{"compound": "FeNiB", "space_group": "Ima2, #46", "system": "+2.4% equibiaxial strain in (001)", "method": "GGA-PBE", "volume [Å³/atom]": 9}
{"compound": "PdTe₂", "space_group": "P-3m1, #164", "method": "PBE+D3(BJ)", "volume [Å³/atom]": 24, "experiment": "volume 23.90 Å³/atom (113 K, diffraction)"}
{"compound": "Na₂LaBiSb", "space_group": "P4/nmm, #129", "method": "GGA-PBEsol", "volume [Å³/atom]": 30}
{"compound": "WP", "space_group": "Fm-3m, #225", "system": "at a pressure of 10 GPa", "method": "GGA-PBE", "volume [Å³/atom]": 15, "experiment": "WP (Pnma) at ambient pressure: volume 14.39 Å³/atom (diffraction)"}
{"compound": "GeSiCSn", "space_group": "P3m1, #156", "method": "GGA-PBEsol", "volume [Å³/atom]": 18}
{"compound": "Mg₄Zn₃O₇", "space_group": "Cm, #8", "method": "SevenNet-l3i5 (machine-learned potential)", "volume [Å³/atom]": 10}
{"compound": "HgZnS₂", "space_group": "P3m1, #156", "system": "-2.4% equibiaxial strain in (0001)", "method": "GGA-PBEsol", "volume [Å³/atom]": 22}
{"compound": "cubic CsO₄Cl", "system": "ε_[110] = -1%, uniaxial", "method": "MACE-MPA-0+D3(BJ) (machine-learned potential)", "volume [Å³/atom]": 21, "experiment": "unstrained CsO4Cl (F-43m): volume 21.01 Å³/atom (diffraction)"}
{"compound": "MgCd₃F₈", "space_group": "Immm, #71", "method": "MACE-MPA-0 (machine-learned potential)", "volume [Å³/atom]": 15}
{"compound": "HfSi₃C₄", "space_group": "P3m1, #156", "system": "at a pressure of 3 GPa", "method": "GFN1-xTB (tight binding)", "volume [Å³/atom]": 12}
{"compound": "NbIr", "space_group": "Pmma, #51", "method": "SevenNet-l3i5 (machine-learned potential)", "volume [Å³/atom]": 16, "experiment": "NbIr (P4/mmm): volume 15.67 Å³/atom (diffraction)"}
{"compound": "Nb₂AsP", "space_group": "Pc, #7", "system": "ε_[100] = -0.5%, uniaxial", "method": "GGA-PBEsol", "volume [Å³/atom]": 16}
{"compound": "Al₂NP", "space_group": "R3m, #160", "system": "ε_[0001] = -2.25%, uniaxial", "method": "PET-OMat-S+D3(BJ) (machine-learned potential)", "volume [Å³/atom]": 15}
{"compound": "In2O3", "space_group": "Pbcn", "method": "GGA-PBEsol", "volume [Å³/atom]": 12, "experiment": "In2O3 (R-3c): volume 12.61 Å³/atom (diffraction)"}
{"compound": "BiFeO₃", "space_group": "R3c, #161", "method": "GGA-PBEsol", "remark": "not the ground state", "volume [Å³/atom]": 12, "experiment": "volume 12.46 Å³/atom (298 K, diffraction)"}
{"compound": "Ca₂TaO₄", "space_group": "Cmce, #64", "method": "MACE-MPA-0 (machine-learned potential)", "volume [Å³/atom]": 14}